Calculated properties

## B2 ruthenium aluminide in Pm$\bar{3}$m, no. 221, uniaxially strained by -4.5% along [111]
DFT-PBEsol results
cell volume per atom: 13 Å³/atom
experiment: unstrained RuAl (Pm-3m): volume = 13.39 Å³/atom (diffraction)

## NbTaCr in Imma
DFT-PBEsol results
E$_f$: 0.1 eV atom⁻¹

## Au$_2$CdSiS$_4$ in Pmn2$_1$, no. 31, lattice fixed to that of Au$_2$ZnSiS$_4$
DFT-r2SCAN results
softest optical mode frequency at q = 0 (negative if unstable): 16.01 1/cm
orientationally averaged electronic relative permittivity ε$_r$,∞: 7.114
static refractive index n(0) averaged over directions: 2.667

## Re$_2$MoS$_4$Se$_2$ in P$\bar{6}$m2, no. 187
r²SCAN+D3(BJ) results
remark: doubtful
cell volume per atom: 20 Å³/atom

## HfNCl in Pmmn
vdW-DF3-opt1 results
cell volume per atom: 19 Å³/atom

## Ag$_2$CuPS$_4$ in I$\bar{4}$, no. 82
DFT-HSE06 results
average electron effective mass: 0.24 m₀

## Ca$_4$Zn in I4/m, no. 87
DFT-PBEsol results
E$_f$: -0.1 eV atom⁻¹

## W$_3$MoC$_4$ in Pmm2, no. 25
LAK results
density of states within about 0.2 eV of the Fermi energy: 0.144 states/eV per atom

## BaZnAl$_3$ in I4mm, no. 107
DFT-r2SCAN results
remark: without LO-TO splitting
highest-frequency Γ mode without LO–TO splitting: 299 1/cm

## hexagonal PbHf₂N in P6₃/mmc, no. 194
HSE12s results
density of states within about 0.2 eV of the Fermi energy: 0.338 states/eV per atom

## MgNbCu$_4$ in F$\bar{4}$3m, no. 216
vdW-DF-cx results
cell volume per atom: 14 Å³/atom

## chalcopyrite CuBS$_2$, uniaxially strained by +4.5% along [001]
DFT-PBEsol results
softest optical mode frequency at q = 0 (negative if unstable): 106.6 1/cm
direction-averaged lattice contribution to the thermal conductivity at 300 K: 13.69 W/(m·K)
300 K lattice thermal conductivity (LTC) transverse to the c axis: 13.13 W/(m·K)
c-axis κ$_{lat}$ at 300 K: 14.80 W/(m·K)
directionally averaged lattice thermal conductivity at 300 K without isotope scattering: 13.88 W/(m·K)